First-principles data

- Al₃Co₂Cu₂ (I4mm, No. 107): r²SCAN net magnetic moment 0.18 μB per atom
- Al₂Hf₅N₃ (R3̄m, No. 166), +1% uniaxial strain parallel to [112̄0]: PET-MAD-S 1.6 (machine-learned potential) energy relative to the unstrained cell 1.164 meV/atom, uniaxial stress, positive in tension 2.547 GPa
- V4Nb5 (I4/mmm): PET-OMat-S (machine-learned potential) elastic constant C11 211.9 GPa, elastic constant C12 145.5 GPa, elastic constant C13 142.0 GPa, elastic constant C33 209.2 GPa, elastic constant C44 -12.32 GPa
- ordered IrGa₀.₂Al₀.₈ (P4/mmm, No. 123): LDA density of states within about 0.2 eV of the Fermi level 0.309 states/eV per atom
- Pb₂SSe₂Zn (Cmc2₁, No. 36): PET-MAD-S 1.6 (machine-learned potential) formation energy -0.71 eV per atom
- GdNi₂P₂ (I4/mmm, No. 139), -0.8% uniaxial strain parallel to [100]: MACE-MPA-0 (machine-learned potential) volume 14.3 Å³ per atom
- LaO₄W (Cmmm, No. 65): GGA-PBEsol formation energy -2.54 eV per atom
- C₃In₃Lu (P6₃/mmc, No. 194): GGA-PBEsol elastic constant C33 187.7 GPa, elastic constant C44 75.32 GPa, Poisson's ratio (Hill average) 0.233, longitudinal speed of sound in a polycrystal 5.242 km/s, transverse speed of sound in a polycrystal 3.091 km/s, elastic Debye temperature 407.7 K
- SSb₄SeTe₄, 2D slab, uniaxial strain of +2% parallel to the shortest primitive vector, no Poisson relaxation: CHGNet 0.3.0 (machine-learned potential) energy relative to the unstrained cell 0.465 meV/atom, uniaxial stress, positive in tension 0.238 N/m
- silver cyanide (P6mm, No. 183): HSE06+D3 mean electron effective mass 0.44 electron masses
- rutile VO2 (P42/mnm): GGA-PBEsol volume 9.7 Å³ per atom [experiment: volume = 9.77 Å³/atom (diffraction)]
- Li2MgY3S6 (C2/m): r²SCAN volume 19.9 Å³ per atom
- Al₅Ni₃Pt₂ (P2/m, No. 10), +1.2% uniaxial strain parallel to [001]: PET-OMat-S (machine-learned potential) energy relative to the unstrained cell 0.438 meV/atom, uniaxial stress, positive in tension 0.843 GPa
- In₄NP₂Sb (P3m1, No. 156), P3m1 ordering, 10% unlike pairs: GGA-PBEsol density of states within about 0.4 eV of the Fermi level 0.122 states/eV per atom, energy relative to the P3m1 order with 40% unlike pairs -9.503 meV/atom
- AsO₆Y₃ (R3̄, No. 148): MACE-MPA-0 (machine-learned potential) bulk modulus 132 GPa
- AlO₆Sc₂Y (R3̄, No. 148): SevenNet-0 (machine-learned potential) bulk modulus 144 GPa